- In3NiSc4 (No. 123), treated as non-magnetic: SCAN DOS within ~0.4 eV of E_F 0.668 states/eV per atom
- AlCd2AgSe4 (No. 121): DFT (LDA) hole effective mass m_h* harmonically averaged over directions 0.284 m_0, polycrystalline shear modulus in the Voigt-Reuss-Hill approximation 15.73 GPa, Young's modulus E in the Hill approximation 43.59 GPa, second-order elastic constant C11 78.34 GPa, second-order elastic constant C12 59.35 GPa
- InPt2Y2 (No. 127): r²SCAN+SOC (remark: doubtful) DOS within ~0.2 eV of E_F 0.494 states/eV per atom
- C10H16N2O2 (No. 2): G0W0+BSE exciton binding energy (lowest direct state) 1.435 eV, energy of the lowest optically active exciton 3.910 eV, refractive index at 589 nm including excitonic effects 1.737
- Cu3ZrS4 (No. 215): DFT-PBEsol volume per atom 20.3 Å^3/atom
- AlYGeO5 (No. 55): DFT-PBEsol (remark: doubtful) hole effective mass m_h* harmonically averaged over directions 1.302 m_0
- CuCaSrP2 (No. 36): PET-MAD-S 1.6 (machine-learned potential) polycrystalline shear modulus in the Voigt-Reuss-Hill approximation 26.53 GPa, Young's modulus E in the Hill approximation 68.71 GPa, VRH Poisson's ratio 0.295, speed of sound (longitudinal, polycrystalline) 4.945 km/s, transverse wave speed c_T in a polycrystalline solid 2.667 km/s, elastic Debye temperature θ_D 313.7 K
- C10Br8 (P21/c): PET-MAD-S 1.6+D3(BJ) (machine-learned potential) (remark: without LO-TO splitting) highest phonon wavenumber at q = 0 (without LO–TO splitting) 1511 1/cm
- GaCo4Fe (No. 12): PBEsol+DMFT largest long-lived d-shell local moment in the paramagnetic state 2.310 μB, maximum instantaneous local moment of a d shell 2.609 μB
- Al2GaBN4 (No. 44): PET-OMat-S (machine-learned potential) (remark: without LO-TO splitting) highest phonon wavenumber at q = 0 (without LO–TO splitting) 1301 1/cm
- AlB3As4 (R3m), on the lattice of AlB3P4: DFT-PBEsol DOS within ~0.2 eV of E_F 0.144 states/eV per atom
- TiZrSe3Te (No. 8), -1% biaxial strain parallel to (100): r²SCAN+rVV10 volume per atom 25.0 Å^3/atom
- W2TaB4 (No. 71): DFT-PBEsol (remark: doubtful: two programs disagree under PBEsol) absorption index k at 589 nm 4.515, absorption index k at 193 nm 2.304
- InAl2B2Sb4As (Imm2): DFT-r2SCAN volume per atom 24.3 Å^3/atom
- La5As4Sb (I4/mmm), -0.75% biaxial strain in the (001) plane: DFT-PBEsol volume per atom 29.2 Å^3/atom
- C3H20N4O10 (No. 42), P = 3 GPa: r²SCAN+D3(BJ)-ATM (remark: doubtful) hole effective mass m_h* harmonically averaged over directions 5.142 m_0
- SnGaMn (No. 139), treated as non-magnetic: DFT-r2SCAN volume per atom 16.9 Å^3/atom
- SrBaB2F10 (No. 44): mBJ calculated direct gap E_g,dir 9.710 eV
- Ge3Si5 (Pmm2): PET-OMAD-S (machine-learned potential) volume per atom 20.9 Å^3/atom
- MnAg2F6 (No. 12): vdW-DF-C09 (remark: doubtful: it includes the strain energy of another functional's geometry) formation energy from the elements -1.86 eV/atom
- BiInTe2 (No. 15): DFT-PBEsol volume per atom 33.2 Å^3/atom
- 1T-NbS2 (P-3m1), at 1 GPa: rVV10 volume per atom 19.4 Å^3/atom
- Ti3WO8 (No. 71), -2.4% biaxial strain parallel to (001): DFT-r2SCAN (remark: doubtful: the average over energy may be far from the value at the Fermi level itself, and can even change the other way) DOS within ~0.4 eV of E_F 0.364 states/eV per atom
- InCa2SbO6 (No. 146): PBEsol+D3(BJ) hole effective mass m_h* harmonically averaged over directions 3.972 m_0
- CoPtNi2Si4 (Pm), +1% uniaxial strain along [100]: DFT-r2SCAN DOS within ~0.2 eV of E_F 0.255 states/eV per atom, σ (uniaxial, tension positive) 1.838 GPa
- Au2PtLa (No. 15), P = 1.5 GPa: DFT-r2SCAN calculated band gap 0.00 eV
- La2Co2SiGeP2 (P21/m), no spin: DFT-PBEsol DOS within ~0.4 eV of E_F 0.622 states/eV per atom, energy relative to the ferromagnetically initialized state 0.00 meV per Co atom
- 1T-niobium diselenide: r²SCAN+D3(BJ) volume per atom 21.8 Å^3/atom; vs expt.: NbSe2 (P-6m2): volume = 21.56 Å³/atom (diffraction)
- LiLa2TaO6 (P21/c): DFT-HSE06 formation energy from the elements -3.24 eV/atom
- InKBr3 (No. 148), with the lattice vectors of KInCl3: DFT-PBEsol calculated band gap 0.62 eV
- AuLa (No. 62): DFT-PBEsol DOS within ~0.2 eV of E_F 0.801 states/eV per atom, polycrystalline shear modulus in the Voigt-Reuss-Hill approximation 19.56 GPa, Young's modulus E in the Hill approximation 54.03 GPa, VRH Poisson's ratio 0.381, speed of sound (longitudinal, polycrystalline) 3.104 km/s, transverse wave speed c_T in a polycrystalline solid 1.361 km/s
- In2GaFe3 (No. 123): DFT-HSE06 (remark: doubtful) DOS within ~0.2 eV of E_F 0.242 states/eV per atom, spin polarization near the Fermi level -25.25 %